DFT results

When NiCu₆Zn intermetallic (space group P4/mmm, No. 123) (-0.75% biaxial strain parallel to (001)) is calculated with optPBE-vdW, the density of states within about 0.2 eV of the Fermi level is 0.372 states/eV per atom, the energy relative to the unstrained cell is 0.596 meV/atom and the mean in-plane stress, positive in tension is -1.007 GPa.

We ran TM on Rb₂In₂PbSn intermetallic (space group P4mm, No. 99) (remark: doubtful: it includes the strain energy of another functional's geometry) and found that its formation energy is -0.2 eV/atom.

We ran SCAN on Mg₂La₃Sn intermetallic (space group Cmmm, No. 65) (+2.4% uniaxial deformation along [010]) and found that its density of states within about 0.2 eV of the Fermi level is 0.907 states/eV per atom.

When the cadmium mercury selenide CdHgSe₂ (space group R-3m, No. 166) is calculated with vdW-DF-C09, the calculated band gap is 0.0 eV.

When Ir2NiCu2Al5 (space group Cm) (+3% biaxial strain in the (010) plane) is calculated with r2SCAN, the lattice constant a is 12.32 Å, the lattice constant b is 4.086 Å, the lattice constant c is 7.086 Å, the density is 7.855 g/cm³, the mean distance to the nearest neighbour is 2.488 Å and the shortest distance from Cu to its first shell of neighbours is 2.525 Å.

When Ba2InP2 (space group Cmc21) (+0.5% biaxial strain in the (001) plane) is calculated with r2SCAN, the volume is 33 Å³/atom.

We ran TPSS on RuCuZn2 (space group R-3m) and found that its density of states within about 0.2 eV of the Fermi level is 0.542 states/eV per atom and its mean Fermi velocity is 4.700 10⁵ m/s.

We ran PET-OMAD-S (machine-learned potential) on Li3PO4 (space group Pnma) (+3% biaxial strain in the (010) plane) (remark: without LO-TO splitting) and found that its highest zone-center phonon frequency is 1101 cm-1. In experiments on unstrained Li3PO4 (Pnma), the highest zone-centre phonon is 1153 cm⁻¹ (powder, infrared absorption).